cinnabar-type HgTe was studied in DFT (r2SCAN), where its calculated widest gap near the Fermi level equals 0.876 eV and its calculated gap between filled and empty levels equals 0.876 eV. When HgTe (phase not stated) is measured, the band gap is 0.0 eV (zero-gap material).
The Ag_Si defect in HfSiO₄ [F4̄3m] (1 out of 4) was studied in HSE03, where its calculated widest gap near the Fermi level equals 2.395 eV, its calculated gap between filled and empty levels equals 0.463 eV, its net spin moment of the cell equals 1 μB and its largest spin moment on one atom equals 0.217 μB. Measurements on undoped HfSiO4 (amorphous) find a band gap of 6.0 eV.
The neutral Hᵢ defect in Mn₂BaSb₂ [I4/mmm] (25-atom supercell) was studied in PBE0, where its calculated widest gap near the Fermi level equals 1.044 eV, its calculated gap between filled and empty levels equals 1.044 eV, its net spin moment of the cell equals 1 μB and its largest spin moment on one atom equals 4.354 μB. Measurements on undoped Mn2BaSb2 (tetragonal ThCr2Si2-type, I4/mmm) find a band gap of 0.41 eV (four-probe electrical resistivity).
Within HSEsol, 2H-MoS₂ [P6₃/mmc] (remark: doubtful: the step to a band edge, which was taken from another method's bands, may not hold here) is found to have a calculated widest gap near the Fermi level of 1.306 eV and a calculated gap between filled and empty levels of 1.306 eV.
Within HSE06@PBE, the neutral V_N defect (site 1 of 6) in AlB₅N₆ [Cm] (36-atom supercell) is found to have a calculated widest gap near the Fermi level of 1.695 eV, a calculated gap between filled and empty levels of 1.198 eV, a net spin moment of the cell of 1 μB and a largest spin moment on one atom of 0.051 μB.
Within GFN1-xTB (tight binding), the B_C defect in rhombohedral graphite (C) [R3̄m] (with 12.5% boron) is found to have a calculated widest gap near the Fermi level of 0.746 eV and a calculated gap between filled and empty levels of 0.000 eV. In experiments on undoped C (diamond, Fd-3m), the band gap is 5.3 eV (298 K).
Within hybrid DFT (HSE06), the neutral V_O defect (site 1 of 6) in ordered Hf₀.₇₅Zr₀.₂₅O₂ [Amm2] (24-atom supercell) is found to have a calculated widest gap near the Fermi level of 3.313 eV and a calculated gap between filled and empty levels of 2.106 eV.
Within PBE0, Al₂YLaO₆ [R32] is found to have a calculated widest gap near the Fermi level of 6.986 eV and a calculated gap between filled and empty levels of 6.986 eV.